## monoclinic Ba2La2Cu2Se3S3 [No. 6], +3% (001) biaxial strain
GGA-PBEsol results
remark: doubtful
directional harmonic mean hole mass ⟨1/m_h*⟩⁻¹: 2.132 m0

## rhombohedral Sc3Y2Ga2N7 [No. 160], -1.2% (0001) biaxial strain
GGA-PBEsol results
computed VBM–CBM gap: 0.31 eV

## triclinic C14H18Br2At2N2 [No. 2], pressure: 3 GPa
r2SCAN0 results
computed VBM–CBM gap: 3.93 eV

## hexagonal Ti3Co2Cu3 [No. 189]
MACE-MPA-0 (machine-learned potential) results
remark: without LO-TO splitting
highest Γ-point phonon frequency: 242 1/cm

## tetragonal Ni5CuGa4 [No. 123], -1.6% (001) biaxial strain
SOGGA results
computed VBM–CBM gap: 0.00 eV

## tetragonal Ti8Cr [No. 139]
HSE results
remark: doubtful: it includes the strain energy of another functional's geometry
enthalpy of formation: 0.28 eV atom⁻¹

## hexagonal Hf5Al4 [No. 193]
MACE-MPA-0 (machine-learned potential) results
volume: 19.2 Å^3/atom

## trigonal KCdBiBr6 [No. 149]
GGA-PBEsol results
elastic tensor component C33: 11.27 GPa
elastic tensor component C44: 5.07 GPa
Poisson's ratio (Voigt–Reuss–Hill average): 0.332
longitudinal sound speed in the polycrystalline material: 2.113 km s⁻¹
v_t (polycrystal): 1.059 km s⁻¹
Debye temperature derived from elastic moduli: 107.3 K

## monoclinic ScGaAl2N4 [No. 12]
GGA-PBEsol results
lowest Γ-point phonon frequency excluding acoustic modes (imaginary reported as negative): 161.9 1/cm

## SnPt2Se6 [C2/m]
r2SCAN+rVV10 results
directional harmonic mean hole mass ⟨1/m_h*⟩⁻¹: 0.474 m0

## orthorhombic Ru3Ni [No. 25]
GGA-PBEsol results
D(E) averaged from about 0.2 eV below to about 0.2 eV above E_F: 1.004 states/eV per atom
⟨v_F⟩: 3.565 10⁵ m/s

## LiNbN2 [R-3m]
PET-OMAD-S (machine-learned potential) results
volume: 12.3 Å^3/atom

## hexagonal TiPdS2 [No. 187]
PBEsol+DMFT results
highest long-lived on-site d-electron moment in the paramagnetic (PM) phase: 0.260 μB
instantaneous d-shell moment (maximum over sites): 1.516 μB
quasiparticle mass enhancement factor m*/m_b: 1.259

## monoclinic Mg2CdI6 [No. 12], pressure: 8 GPa
HSE06+D3 results
maximum first-shell bond length around magnesium: 2.802 Å
change in cell volume: -22.72 %

## monoclinic ZrTiPd2Si4 [No. 6]
r²SCAN results
a-axis length: 4.845 Å
unit-cell parameter b: 3.709 Å
lattice constant c: 6.972 Å
density ρ: 6.153 g/cm^3
mean distance to the closest neighbouring atom: 2.473 Å
angle between the a and c axes of the conventional cell: 90.27 degrees

## monoclinic K4CuAgSbBi [No. 8], +1.5% uniaxial deformation along [001], cell otherwise fixed
EV93 results
directional harmonic mean hole mass ⟨1/m_h*⟩⁻¹: 1.507 m0

## cubic CmPd3 [No. 221]
HSE12s results
volume: 17.8 Å^3/atom

## Ir4MgZnHf2 [I4/mmm]
MS1 results
D(E) averaged from about 0.2 eV below to about 0.2 eV above E_F: 0.173 states/eV per atom

## BaFeO2H [P4/mmm], spins up-up-down
MS-B86bl results
remark: doubtful
energy relative to the FM-initialized state: -72.75 meV per Fe atom

## hexagonal MnCrP2 [No. 194]
HSE results
remark: doubtful
enthalpy of formation: -0.34 eV atom⁻¹

## Sc4GeAsTe2 [P2/m]
vdW-DF-cx results
enthalpy of formation: -1.24 eV atom⁻¹

## monoclinic Rb2Na3Br5 [No. 12], +0.5% axial strain in the [001] direction
r²SCAN results
volume: 32.6 Å^3/atom

## tetragonal Sn2CrTe2F2 [No. 115]
r²SCAN results
remark: not the ground state
a-axis length: 4.063 Å
lattice constant c: 9.869 Å
density ρ: 5.939 g/cm^3
mean distance to the closest neighbouring atom: 2.603 Å
shortest Sn–X distance (X in the first shell): 2.506 Å
maximum first-shell bond length around tin: 2.506 Å

## Pt3GeS4 [Pmm2]
r²SCAN results
volume: 19.1 Å^3/atom

## orthorhombic Y3Ir [No. 63], keeping the Y3Ni lattice
GGA-PBEsol results
computed VBM–CBM gap: 0.00 eV
experiment: unstrained Y3Ir (Pnma): band gap = 0 eV (metallic, no gap)

## tetragonal Pd2PtNi9 [No. 123]
MACE-MPA-0 (machine-learned potential) results
enthalpy of formation: 0.00 eV atom⁻¹

## tetragonal Hf4Pd5In [No. 123]
r²SCAN results
density ρ: 12.47 g/cm^3
mean distance to the closest neighbouring atom: 2.833 Å
a-axis length: 3.325 Å
lattice constant c: 16.39 Å
average distance from the Hf site to its 8 nearest neighbors: 2.848 Å

## tetragonal Cr2PtPdNi2 [No. 123]
r²SCAN results
remark: not the ground state; doubtful
D(E) averaged from about 0.2 eV below to about 0.2 eV above E_F: 0.974 states/eV per atom
shear modulus (VRH average): 102.8 GPa
Young's modulus E in the Hill approximation: 271.0 GPa
elastic tensor component C11: 448.1 GPa
elastic tensor component C12: 111.8 GPa
elastic tensor component C13: 200.4 GPa

## tetragonal Co4AgPd [No. 123]
optB88-vdW results
remark: doubtful: it includes the strain energy of another functional's geometry
enthalpy of formation: 0.19 eV atom⁻¹

## trigonal BaSr2Ti3O9 [No. 164], +0.8% axial strain in the [11-20] direction
r²SCAN results
avg. transverse strain ε_T: -0.180 %

## cubic Mo3Al [No. 225]
PET-OMat-S (machine-learned potential) results
volume: 15.5 Å^3/atom

## hexagonal Zr6FeGaSn [No. 174]
LDA results
computed VBM–CBM gap: 0.00 eV